Simulation summary

* cubic barium fluoride (space group Fm-3m, #225): PBE0 zone-center TO phonon frequency 174 cm-1 [experiment: zone-centre TO phonon 189 cm⁻¹ (infrared absorption maximum)]
* cubic potassium tantalate: AM05 (remark: without LO-TO splitting) highest optical phonon frequency at Γ 519 cm-1 [experiment: highest zone-centre phonon 838 cm⁻¹ (cubic perovskite, 232 K, infrared reflectance)]
* BeAlSiO4(OH) (space group P21/c): HSEsol (remark: of the electrons alone, at long wavelengths) real part of the refractive index 1.65, optical birefringence 0.0203 [experiment: refractive index 1.66 (euclase, at 589 nm), size of the birefringence 0.019 (euclase, single crystal, at 589 nm)]
* yttrium nickel borocarbide (space group I4/mmm, #139): B3LYP elastic stiffness constant C33 236 GPa, elastic stiffness constant C44 63.9 GPa, elastic stiffness constant C66 108 GPa [experiment: C33 256.1 GPa (77 K, ultrasonic phase method), C44 67 GPa (300 K, time of flight), C66 142 GPa (300 K, ultrasound)]
* scheelite hafnium germanate: vdW-DF3-opt2 formation energy -2.79 eV atom⁻¹
* SrMn2As2 (space group P-3m1): LAK (remark: in its own antiferromagnetic order) total magnetic moment per atom 0.00 Bohr magnetons per atom
* Ce3Ga3Ge2O10S3 (space group P-62c, #190): optB86b-vdW Ce spin moment 0.92 μ_B
* cubic cesium hexabromostannate: PBE0 calculated band gap 3.43 eV
* cubic Laves phase CaAl2: OFR2 K0 61 GPa [experiment: bulk modulus 47 GPa]
* potassium metasilicate (space group P21/c, #14): AM05 (remark: it relaxed far from the starting structure) average volume per atom 17.4 Å3/atom [experiment: volume 16.80 Å³/atom (diffraction)]
* indium niobate (space group P2/c, #13): PBE0 K0 187 GPa [experiment: bulk modulus 179 GPa (powder, synchrotron X-ray diffraction under pressure)]
* cobalt gallate (space group Imma, #74): DFT-r2SCAN Co spin moment 2.53 μ_B